{"compound": "cubic silicon dioxide", "space_group": "Ia-3d, cubic", "experiment": "SiO2 (P3121): volume = 12.62 Å³/atom (diffraction)", "method": "BKS (force field)", "cell volume per atom [Å³ per atom]": 17.7}
{"compound": "orthorhombic MgTiAu4", "space_group": "Cmmm, orthorhombic", "method": "SevenNet-0 (machine-learned potential)", "cell volume per atom [Å³ per atom]": 17.7}